Calculated properties

Within MS2, helvite (Mn4Be3Si3O12S) is found to have a lattice parameter along the a axis of 8.253 angstrom. When it is measured, a = 8.291 Å (helvite).
Within vdW-DF3-opt2, Heusler FeCo2Ge is found to have a net magnetization of 1.4 Bohr magnetons per atom. Experiment gives it a saturation moment per atom of 1.425 μB (full-Heusler).